First-principles data

Formula & Symmetry & observed & Method & Remark & Result \\
\hline
tetragonal ordered Sr0.5Ca0.5F2 & P4/mmm, No. 123 & Sr0.5Ca0.5F2 (alloy, Fm-3m): Debye temperature 346 K (diffraction, X-ray Debye-Waller factor) & r²SCAN & - & maximum phonon frequency 433 cm^-1; frequency of the uppermost LO branch as q → 0 433 cm^-1; average phonon frequency 235 cm^-1; Debye temperature θD from the average phonon frequency 450 K; largest frequency gap in the phonon band structure 0 cm^-1; energy of zero-point lattice vibrations 43.7 meV atom⁻¹ \\
CoF2 & Pa-3 & CoF2 (rutile, P42/mnm): Debye temperature 428.1 K (298 K, from elastic constants, from Hill average sound velocities at room temperature, resonance) & r2SCAN+U & - & maximum phonon frequency 499 cm^-1; frequency of the uppermost LO branch as q → 0 499 cm^-1; average phonon frequency 271 cm^-1; Debye temperature θD from the average phonon frequency 521 K; largest frequency gap in the phonon band structure 22 cm^-1; energy of zero-point lattice vibrations 50.5 meV atom⁻¹ \\
TeO2 & Fdd2 & TeO2 (tetragonal, P41212): Debye temperature 232 K (single crystal, from elastic constants extrapolated to 0 K, ultrasonic elastic constants) & r²SCAN & - & maximum phonon frequency 761 cm^-1; average phonon frequency 333 cm^-1; Debye temperature θD from the average phonon frequency 639 K; largest frequency gap in the phonon band structure 98 cm^-1; energy of zero-point lattice vibrations 62.0 meV atom⁻¹; constant-volume specific heat (Cv, 298 K) 0.366 J g⁻¹ K⁻¹ \\
tetragonal Bi1 Cu1 O1 Se1 & P4/nmm, No. 129 & Debye temperature 243 K (polycrystal, from elastic constants, from ultrasonic speeds of sound) & r²SCAN & - & maximum phonon frequency 495 cm^-1; frequency of the uppermost LO branch as q → 0 494 cm^-1; average phonon frequency 165 cm^-1; Debye temperature θD from the average phonon frequency 316 K; largest frequency gap in the phonon band structure 43 cm^-1; energy of zero-point lattice vibrations 30.6 meV atom⁻¹ \\
wurtzite ZnTe & - & ZnTe (phase not stated): zone-centre LO phonon 210 cm⁻¹ (77 K); ZnTe (zincblende, F-43m): Debye temperature 223 K (from elastic constants, low-temperature limit) & r2SCAN+rVV10 & - & maximum phonon frequency 209 cm^-1; frequency of the uppermost LO branch as q → 0 209 cm^-1; average phonon frequency 129 cm^-1; Debye temperature θD from the average phonon frequency 247 K; largest frequency gap in the phonon band structure 23 cm^-1; energy of zero-point lattice vibrations 23.9 meV atom⁻¹ \\
SrNiTi(PO4)3 & R3 & - & r2SCAN+U & has imaginary modes; may be too low, without LO-TO splitting & maximum phonon frequency 1186 cm^-1 \\
monoclinic B2 Mg3 Mn1 O8 & C2/m, No. 12 & - & r2SCAN+U & - & maximum phonon frequency 1558 cm^-1; frequency of the uppermost LO branch as q → 0 1502 cm^-1; average phonon frequency 518 cm^-1; Debye temperature θD from the average phonon frequency 994 K; largest frequency gap in the phonon band structure 178 cm^-1; energy of zero-point lattice vibrations 96.4 meV atom⁻¹ \\
hexagonal-diamond Ge & P63/mmc & Ge (diamond, Fd-3m): Debye temperature 378 K (0 K) & r²SCAN & - & maximum phonon frequency 295 cm^-1; average phonon frequency 190 cm^-1; Debye temperature θD from the average phonon frequency 365 K; largest frequency gap in the phonon band structure 0 cm^-1; energy of zero-point lattice vibrations 35.4 meV atom⁻¹; constant-volume specific heat (Cv, 298 K) 0.317 J g⁻¹ K⁻¹ \\
tetragonal Cu1 In2 P1 S2 & I-4m2, No. 119 & - & r²SCAN & may be too low, without LO-TO splitting & maximum phonon frequency 351 cm^-1 \\
monoclinic ordered In0.5Ga1.5O3 & Cm, No. 8 & - & r²SCAN & - & maximum phonon frequency 811 cm^-1; frequency of the uppermost LO branch as q → 0 811 cm^-1; average phonon frequency 367 cm^-1; Debye temperature θD from the average phonon frequency 704 K; largest frequency gap in the phonon band structure 0 cm^-1; energy of zero-point lattice vibrations 68.3 meV atom⁻¹ \\
rhombohedral F6 Li1 Ru1 & R-3, No. 148 & - & r²SCAN & - & maximum phonon frequency 724 cm^-1; frequency of the uppermost LO branch as q → 0 721 cm^-1; average phonon frequency 317 cm^-1; Debye temperature θD from the average phonon frequency 609 K; largest frequency gap in the phonon band structure 174 cm^-1; energy of zero-point lattice vibrations 59.0 meV atom⁻¹ \\
Ruddlesden-Popper SrLa2Al2O7 & - & Debye temperature 586 K (polycrystal, 88.1% dense, from elastic constants, ultrasonic sound velocities) & r²SCAN & - & maximum phonon frequency 807 cm^-1; frequency of the uppermost LO branch as q → 0 807 cm^-1; average phonon frequency 347 cm^-1; Debye temperature θD from the average phonon frequency 666 K; largest frequency gap in the phonon band structure 16 cm^-1; energy of zero-point lattice vibrations 64.5 meV atom⁻¹ \\
tetragonal Cu2 Mg1 Si1 Te4 & I-42m, No. 121 & - & r2SCAN+rVV10 & - & maximum phonon frequency 370 cm^-1; frequency of the uppermost LO branch as q → 0 370 cm^-1; average phonon frequency 155 cm^-1; Debye temperature θD from the average phonon frequency 298 K; largest frequency gap in the phonon band structure 70 cm^-1; energy of zero-point lattice vibrations 28.9 meV atom⁻¹ \\
rhombohedral O6 Sc2 Ti1 V1 & R3, No. 146 & - & r2SCAN+U & - & maximum phonon frequency 689 cm^-1; frequency of the uppermost LO branch as q → 0 661 cm^-1; average phonon frequency 371 cm^-1; Debye temperature θD from the average phonon frequency 713 K; largest frequency gap in the phonon band structure 0 cm^-1; energy of zero-point lattice vibrations 69.1 meV atom⁻¹ \\
tetragonal Be1 Cu2 Ge1 S4 & I-42m, No. 121 & - & r²SCAN & - & maximum phonon frequency 562 cm^-1; frequency of the uppermost LO branch as q → 0 561 cm^-1; average phonon frequency 255 cm^-1; Debye temperature θD from the average phonon frequency 489 K; largest frequency gap in the phonon band structure 77 cm^-1; energy of zero-point lattice vibrations 47.4 meV atom⁻¹ \\
orthorhombic Ge2 Ni1 Sr1 & Cmcm, No. 63 & - & r²SCAN & - & maximum phonon frequency 244 cm^-1; average phonon frequency 146 cm^-1; Debye temperature θD from the average phonon frequency 281 K; largest frequency gap in the phonon band structure 0 cm^-1; energy of zero-point lattice vibrations 27.2 meV atom⁻¹; constant-volume specific heat (Cv, 298 K) 0.327 J g⁻¹ K⁻¹ \\
orthorhombic Mo1 O6 Te1 Zn1 & P2_12_12, No. 18 & - & r2SCAN+rVV10 & - & maximum phonon frequency 982 cm^-1; frequency of the uppermost LO branch as q → 0 982 cm^-1; average phonon frequency 358 cm^-1; Debye temperature θD from the average phonon frequency 686 K; largest frequency gap in the phonon band structure 102 cm^-1; energy of zero-point lattice vibrations 66.5 meV atom⁻¹ \\
rhombohedral O6 Sr3 W1 & R-3, No. 148 & - & r²SCAN & - & maximum phonon frequency 788 cm^-1; average phonon frequency 310 cm^-1; Debye temperature θD from the average phonon frequency 594 K; largest frequency gap in the phonon band structure 89 cm^-1; energy of zero-point lattice vibrations 57.6 meV atom⁻¹; constant-volume specific heat (Cv, 298 K) 0.372 J g⁻¹ K⁻¹ \\
pyrochlore Gd2Ge2O7 & - & - & r²SCAN & - & maximum phonon frequency 748 cm^-1; average phonon frequency 370 cm^-1; Debye temperature θD from the average phonon frequency 709 K; largest frequency gap in the phonon band structure 0 cm^-1; energy of zero-point lattice vibrations 68.7 meV atom⁻¹; constant-volume specific heat (Cv, 298 K) 0.361 J g⁻¹ K⁻¹ \\
hexagonal Al1 La3 S7 V1 & P6_3, No. 173 & - & r²SCAN & - & maximum phonon frequency 488 cm^-1; frequency of the uppermost LO branch as q → 0 485 cm^-1; average phonon frequency 208 cm^-1; Debye temperature θD from the average phonon frequency 398 K; largest frequency gap in the phonon band structure 68 cm^-1; energy of zero-point lattice vibrations 38.6 meV atom⁻¹ \\
half-Heusler NbCoGe & - & - & r²SCAN & - & maximum phonon frequency 349 cm^-1; frequency of the uppermost LO branch as q → 0 349 cm^-1; average phonon frequency 220 cm^-1; Debye temperature θD from the average phonon frequency 422 K; largest frequency gap in the phonon band structure 0 cm^-1; energy of zero-point lattice vibrations 40.9 meV atom⁻¹ \\
orthorhombic Hg2 O3 Zn1 & Cmc2_1, No. 36 & - & r²SCAN & has imaginary modes; may be too low, without LO-TO splitting & maximum phonon frequency 524 cm^-1 \\
orthorhombic Bi2Se3 & Pnma & Bi2Se3 (R-3m): Debye temperature 182 K & r2SCAN+rVV10 & - & maximum phonon frequency 193 cm^-1; average phonon frequency 105 cm^-1; Debye temperature θD from the average phonon frequency 201 K; largest frequency gap in the phonon band structure 0 cm^-1; energy of zero-point lattice vibrations 19.4 meV atom⁻¹; constant-volume specific heat (Cv, 298 K) 0.186 J g⁻¹ K⁻¹ \\
hexagonal F6 Rb2 Th1 & P-62m, No. 189 & - & r²SCAN & - & maximum phonon frequency 453 cm^-1; average phonon frequency 203 cm^-1; Debye temperature θD from the average phonon frequency 390 K; largest frequency gap in the phonon band structure 14 cm^-1; energy of zero-point lattice vibrations 37.8 meV atom⁻¹; constant-volume specific heat (Cv, 298 K) 0.394 J g⁻¹ K⁻¹ \\